Calculated properties

formula & space group & case & method & remark & result & measured \\
\hline
Ni2TaAl & Fm-3m & - & r2SCAN meta-GGA & - & V/N 13.1 Å^3/atom & - \\
tetragonal cesium nickel fluoride Cs₇Ni₂F₁₁ & No. 139 & - & r²SCAN+U & - & ΔHf -2.74 eV/atom & - \\
NiBO3 & R-3 & - & r²SCAN+rVV10 & - & crystallographic density Dx 4.79 g/cc; formation energy ΔEcp relative to the most competing phases 28 meV per atom; cohesive energy Ec 5.78 eV/atom & - \\
orthorhombic K₂ZrSiO₅ & No. 63 & - & G0W0@r²SCAN, before the exciton & - & calculated fundamental gap from G0W0 without electron–hole interaction 6.44 eV & - \\
hexagonal thallium vanadium fluoride TlVF₃ & No. 194 & - & r²SCAN+rVV10 & - & crystallographic density Dx 6.64 g/cc; formation energy ΔEcp relative to the most competing phases 108 meV per atom; cohesive energy Ec 4.55 eV/atom & - \\
tetragonal cesium manganese oxide Cs₂MnO₂ & No. 139 & - & r²SCAN+rVV10 & - & net spin moment 0.00 Bohr magnetons per atom & - \\
ussingite (Na₂AlSi₃O₈(OH)) & - & - & G0W0@r²SCAN & - & calculated difference between the direct and fundamental G0W0 band gaps without excitonic effects 0.02 eV & - \\
tetragonal vanadium selenide V₅Se₄ & No. 87 & NM calculation & r2SCAN meta-GGA & - & V/N 15.9 Å^3/atom & - \\
tetragonal iron cobalt germanide Fe₃Co₃Ge₂ & No. 115 & - & r²SCAN+rVV10 & - & net spin moment 1.40 Bohr magnetons per atom & - \\
monoclinic TlTeF₅ & No. 6 & - & DFT (PBEsol) & - & net spin moment 0.00 Bohr magnetons per atom & - \\
trigonal Cs₃Bi₂I₆Cl₃ & No. 164 & - & DFT (PBE) & - & ΔHf -1.16 eV/atom & - \\
tetragonal hafnium niobium germanide HfNb₂Ge₂ & No. 127 & - & r2SCAN meta-GGA & - & V/N 17.2 Å^3/atom & - \\
Y2Mg4Ga2Si & Pm & - & r2SCAN meta-GGA & - & crystallographic density Dx 3.83 g/cc; formation energy ΔEcp relative to the most competing phases 13 meV per atom; cohesive energy Ec 3.29 eV/atom; N(EF) 0.11 per eV per atom & - \\
monoclinic V₂TeO₆ & No. 15 & - & r²SCAN+rVV10 & - & lowest energy among non-FM spin configurations, referenced to FM 2 meV per magnetic atom & - \\
monoclinic rubidium manganese fluoride Rb₆Mn₇F₂₀ & No. 12 & - & r²SCAN+U & - & shear modulus of elasticity 28 GPa; tensile modulus 74 GPa & - \\
Li5CSe2 & C2/m & - & DFT (PBEsol) & - & calculated minimum vertical gap between the valence and conduction bands 2.65 eV & - \\
cubic Zr₃Pt₂Be intermetallic & No. 227 & - & r2SCAN meta-GGA & - & ΔHf -0.77 eV/atom & - \\
monoclinic Cu₂GeO₄ & No. 12 & - & r2SCAN meta-GGA & - & V/N 10.6 Å^3/atom & - \\
monoclinic SrSe₇O₁₅ & No. 6 & - & r²SCAN+rVV10 & - & calculated VBM–CBM gap 3.20 eV & - \\
cubic MgAgIn intermetallic & No. 216 & - & r2SCAN meta-GGA & - & crystallographic density Dx 5.99 g/cc; cohesive energy Ec 2.44 eV/atom; N(EF) 0.393 per eV per atom & - \\
tetragonal CaO₂ (calcium dioxide) & No. 142 & - & r2SCAN meta-GGA & - & net spin moment 0.00 Bohr magnetons per atom & - \\
tetragonal Ba₂Al₄GeSi₃ & No. 99 & - & r2SCAN meta-GGA & - & net spin moment 0.00 Bohr magnetons per atom & - \\
tetragonal francium strontium bismuth arsenide Fr₂Sr₂BiAs & No. 99 & - & r²SCAN+rVV10 & - & calculated VBM–CBM gap 1.05 eV & - \\
rhombohedral Eu₂PCl & No. 166 & - & r²SCAN+rVV10 & - & crystallographic density Dx 5.81 g/cc; formation energy ΔEcp relative to the most competing phases -38 meV per atom; cohesive energy Ec 4.40 eV/atom; N(EF) 0.41 per eV per atom & - \\
tetragonal SrO₄ (strontium superoxide) & No. 139 & - & DFT (PBE) & - & net spin moment 0.40 Bohr magnetons per atom & - \\
monoclinic Li₆SiS₄I₂ & No. 9 & - & r2SCAN meta-GGA & - & net spin moment 0.00 Bohr magnetons per atom & - \\
GdUN2 & R-3m & - & r2SCAN meta-GGA & the magnetic order is undecided & maximum on-site magnetic moment 6.94 μB; μ_0M_s 0.00 T; magnitude of the spin polarisation of the Fermi-level density of states 0.0 %; lowest energy among non-FM spin configurations, referenced to FM -2 meV per magnetic atom & - \\
orthorhombic BaBiO₂Cl & No. 63 & - & an optimally tuned hybrid with spin-orbit coupling & - & calculated VBM–CBM gap 4.69 eV & band gap 3.71 eV (powder, UV-vis diffuse reflectance) \\
monoclinic rubidium silver hafnium telluride RbAgHfTe₃ & No. 11 & - & DFT (PBE) & - & calculated VBM–CBM gap 0.34 eV & - \\
MgGeO3 & R3c & - & HSE06 hybrid DFT & - & calculated VBM–CBM gap 4.64 eV & MgGeO3 (Pbca): optical gap 5.68 eV (polycrystal, 295 K, diffuse reflectance) \\
rhombohedral Cr₂(SO₄)₃ (chromic sulphate) & No. 148 & - & r2SCAN meta-GGA & - & V/N 12.4 Å^3/atom & volume 12.30 Å³/atom (diffraction) \\
Zr2Mn4BeN2 & Ama2 & - & r²SCAN+rVV10 & - & crystallographic density Dx 6.36 g/cc; formation energy ΔEcp relative to the most competing phases 83 meV per atom; cohesive energy Ec 5.22 eV/atom; N(EF) 0.31 per eV per atom & - \\